[GGA-PBE] tetragonal H₄K₂Pt (No. 139): calculated band gap = 2.60 eV
[mBJ] trigonal ordered Mg₀.₅Zn₀.₅O (No. 156): calculated band gap = 3.32 eV; vs expt.: Mg0.5Zn0.5O (alloy): band gap = 4.5 eV (film)
[rVV10] rhombohedral C₃Ge₂ (No. 160), -1% biaxial strain in the (0001) plane: calculated band gap = 0.00 eV
[vdW-DF-C09] hexagonal GST, +2% uniaxial strain along [1-100] (remark: doubtful: the gap is so narrow that the bands may be crossed or inverted): calculated band gap = 0.12 eV; vs expt.: unstrained Ge2Sb2Te5 (hexagonal, P-3m1): optical gap = 0.5 eV
[HSE06@PBE] CsAlMo2O8 (P-3m1), at 1.5 GPa: calculated band gap = 5.76 eV
[PBE0] tetragonal GeO₃Ti (No. 99): calculated band gap = 3.81 eV
[RPBE] tetragonal ordered AlP₀.₅As₀.₅ (No. 115): calculated band gap = 1.39 eV
[r²SCAN] rhombohedral AgSn (No. 166), on the lattice of AgAl: calculated band gap = 0.00 eV
[PBE0@PBE] gallium selenide, sheet, +2.25% biaxial strain in its plane: calculated band gap = 2.92 eV
[DFT-LDA] tetragonal Cu₃MgPdV₃ (No. 99), +1.2% biaxial strain in the (001) plane: calculated band gap = 0.00 eV
[DFT-LDA] orthorhombic As₆B₅In (No. 38), at 3 GPa: calculated band gap = 0.00 eV
[GGA-PBEsol] tetragonal ordered Sn₀.₇₅Ge₀.₂₅O₂ (No. 121), at 5 GPa: calculated band gap = 1.21 eV
[r2SCAN+D3(BJ)] SnSe2 (P42/mnm): calculated band gap = 0.00 eV; vs expt.: SnSe2 (P-3m1): band gap = 1.23 eV (piezoreflectance and absorption)
[PBE+D3(BJ)] Bi2Te3 (R-3m), -1% biaxial strain in the (0001) plane: calculated band gap = 0.31 eV; vs expt.: unstrained Bi2Te3 (rhombohedral tetradymite, R-3m): band gap = 0.13 eV (earlier experiments)
[HSE06@PBE] BaZrO3 (I4/mcm): calculated band gap = 5.14 eV; vs expt.: BaZrO3 (cubic perovskite, Pm-3m): band gap = 4.74 eV (UV-visible transmittance)
[HSE] O1-NiO2 (P-3m1), +1.5% biaxial strain in the (0001) plane: calculated band gap = 2.18 eV
[DFT-LDA] tetragonal La₂NiS₆Si (No. 123): calculated band gap = 0.00 eV
[GGA-PBE] ReZn (Pm-3m): calculated band gap = 0.00 eV
[LDA (VWN)] Pt12ZnAl3 (P4/mmm): calculated band gap = 0.00 eV
[GGA-PBE] rhombohedral GaInS₃ (No. 161) (remark: doubtful: the gap is so narrow that the bands may be crossed or inverted): calculated band gap = 0.14 eV; vs expt.: GaInS3 (P61): band gap = 2.73 eV (imaging spectroscopic ellipsometry)
[WC] orthorhombic CN₂NbV₂ (No. 71): calculated band gap = 0.00 eV
[HSE06@PBE] tetragonal Al₂BiLuO₆ (No. 123): calculated band gap = 4.28 eV
[GW (G0W0@PBE)] GeSiO4 (Cmmm), +0.75% uniaxial strain along [100]: calculated band gap = 5.49 eV
[HSE06@PBE] Sr6SiGeO2 (Imm2): calculated band gap = 0.78 eV